Calculated properties

At the r2SCAN level, alpha-GeTe (+1% uniaxial strain along [1-100]) shows a cell volume per atom of 28.1 Å3/atom. When unstrained GeTe (Fm-3m) is measured, the volume is 26.81 Å³/atom (diffraction).

According to r²SCAN+rVV10, Cu$_{2}$Bi$_{2}$O$_{2}$SSe (P4mm) has a cell volume per atom of 16.4 Å3/atom.

According to WC, TaNO (C2/m) (-4.5% uniaxial strain along [001]) has a cell volume per atom of 13.2 Å3/atom. In the lab, unstrained TaNO (C2/m) shows a volume of 13.51 Å³/atom (diffraction).

At the vdW-DF level, Ca2La2O2S3 (C2/m) shows a cell volume per atom of 24.5 Å3/atom.

At the HSE06 level, Ti$_{5}$Al$_{2}$ (C2/m) shows a cell volume per atom of 16.5 Å3/atom.

At the r2SCAN level, Ta2NbWCu2 (Cmmm) shows a cell volume per atom of 15.6 Å3/atom.

At the PBEsol level, A15 Nb3Si (Pm-3n) shows a cell volume per atom of 16.2 Å3/atom. When Nb3Si (Pm-3m) is measured, the volume is 18.79 Å³/atom (diffraction).

At the BEEF-vdW level, GeS$_{2}$ (I-42d) (at 4 GPa) shows a cell volume per atom of 21.6 Å3/atom. When GeS2 (I-42d) at ambient pressure is measured, the volume is 22.88 Å³/atom (diffraction).

According to PET-MAD-S 1.6 (machine-learned potential), NbPd$_{2}$ (C2/m) has a cell volume per atom of 15.6 Å3/atom.

According to HSE06, Rb$_{2}$SnMg$_{2}$Te$_{4}$ (C2/m) has a cell volume per atom of 36.7 Å3/atom.

According to PBEsol, SrBaSi (P4$_{2}$/mmc) has a cell volume per atom of 38.3 Å3/atom.

At the HSE06 level, TaW$_{2}$Nb (C2/m) shows a cell volume per atom of 16.7 Å3/atom.

At the SevenNet-0 (machine-learned potential) level, CaMgAu$_{2}$Sn (I-4m2) shows a cell volume per atom of 23.7 Å3/atom.

At the HSEsol level, YScGa (P4/nmm) shows a cell volume per atom of 23.6 Å3/atom.

According to HSE06, Ag3Cd2BiO6 (C2/m) (-1% biaxial strain in the (010) plane) has a cell volume per atom of 15.6 Å3/atom.

At the PBEsol level, CdZn$_{2}$STe$_{2}$ (I-4m2) (-3% uniaxial strain along [001]) shows a cell volume per atom of 26.4 Å3/atom.

According to PBEsol, HfS (P6$_{3}$/mmc) has a cell volume per atom of 16.5 Å3/atom.

According to PBEsol, RuPdSi$_{2}$ (Pmc2$_{1}$) has a cell volume per atom of 13.8 Å3/atom.

At the PBEsol level, In2Ga5AlP8 (P3m1) shows a cell volume per atom of 21.4 Å3/atom.

According to rSCAN, SiGe (P63/mmc) has a cell volume per atom of 17.8 Å3/atom.

According to mBEEF, CaPtPb$_{2}$O$_{6}$ (Cmmm) (at 2.5 GPa) has a cell volume per atom of 14.0 Å3/atom.

According to BLYP, NbIr$_{2}$ (I4/mmm) has a cell volume per atom of 16.9 Å3/atom.

At the LDA level, RbMgBiBr$_{6}$ (P312) (remark: doubtful: it relaxed to a cell whose proportions differ from the given one's by over 8%) shows a cell volume per atom of 33.8 Å3/atom.

According to PET-OMat-S+D3(BJ) (machine-learned potential), MgTaVO2F8 (Cm) has a cell volume per atom of 15.1 Å3/atom.

According to PBEsol, LaHfGa$_{2}$ (Cmmm) (remark: doubtful: it relaxed to a cell whose proportions differ from the given one's by over 8%) has a cell volume per atom of 21.3 Å3/atom.

According to PBEsol, RbLaSeTe (R3m) has a cell volume per atom of 36.1 Å3/atom.

At the PBEsol+D3(BJ) level, Ca$_{3}$N$_{2}$ (P6$_{3}$/mmc) shows a cell volume per atom of 18.1 Å3/atom.

According to HISS, Ni$_{4}$CuAgAl$_{2}$ (Cmmm) has a cell volume per atom of 12.0 Å3/atom.

At the LDA level, Zr$_{4}$BN$_{3}$ (Pm-3m) shows a cell volume per atom of 12.0 Å3/atom.

At the PBEsol level, Ba4N2BrI (R-3m) shows a cell volume per atom of 29.3 Å3/atom.

According to N12, YAl$_{2}$Ga$_{2}$ (I4/mmm) has a cell volume per atom of 19.1 Å3/atom.

According to EAM (force field), Ti$_{4}$WCu$_{3}$ (P4/mmm) has a cell volume per atom of 15.3 Å3/atom.